rock-salt NbC in Fm-3m, -1.2% uniaxial strain along [110] by MEAM (force field) -> mean atomic volume 11.8 Å³ per atom [lab value: unstrained NbC (Fm-3m): volume 11.16 Å³/atom (diffraction)]
Cu2La in P6/mmm by optB88-vdW -> mean atomic volume 20.8 Å³ per atom [lab value: volume 20.81 Å³/atom (diffraction)]
niobium arsenide in I41md, pressurized to 5 GPa by PET-OMAD-S (machine-learned potential) -> mean atomic volume 16.7 Å³ per atom [lab value: NbAs (I41md) at ambient pressure: volume 17.39 Å³/atom (diffraction)]
6H-silicon carbide in P63mc, starting from the P63mc structure by PBE+D3(BJ) (remark: doubtful: it includes the strain energy of another functional's geometry) -> total energy per atom referenced to the zinc-blende (B3) structure -0.49 meV/atom